SevenNet-l3i5 (machine-learned potential) gives HfZr<sub>2</sub>NbN<sub>4</sub> (space group No. 119) (remark: without LO-TO splitting) a highest zone-center phonon frequency of 513 cm⁻¹. PET-OMat-S (machine-learned potential) gives TiGa<sub>2</sub> (space group No. 191) (remark: without LO-TO splitting) a highest zone-center phonon frequency of 220 cm⁻¹. EAM (force field) predicts that D03 Cu<sub>3</sub>Al (remark: without LO-TO splitting) has a highest zone-center phonon frequency of 391 cm⁻¹. DFT (PBEsol) predicts that Na<sub>2</sub>HgO<sub>2</sub> (space group No. 139) (pressure: 2.5 GPa) (remark: without LO-TO splitting) has a highest zone-center phonon frequency of 634 cm⁻¹. PET-OMAD-S (machine-learned potential) predicts that VZrTi<sub>2</sub>N<sub>2</sub> (space group No. 38) (remark: without LO-TO splitting) has a highest zone-center phonon frequency of 634 cm⁻¹. r2SCAN meta-GGA predicts that Ta2Mo3 (space group R-3m) (remark: without LO-TO splitting) has a highest zone-center phonon frequency of 244 cm⁻¹. DFT (PBEsol) predicts that YScIn<sub>2</sub>N<sub>4</sub> (space group No. 166) (remark: without LO-TO splitting) has a highest zone-center phonon frequency of 578 cm⁻¹. DFT (PBEsol) gives tetragonal BaO2 (space group I4/mmm) (remark: without LO-TO splitting) a highest zone-center phonon frequency of 919 cm⁻¹. Experiment gives it a highest zone-centre phonon of 843 cm⁻¹ (powder, Raman).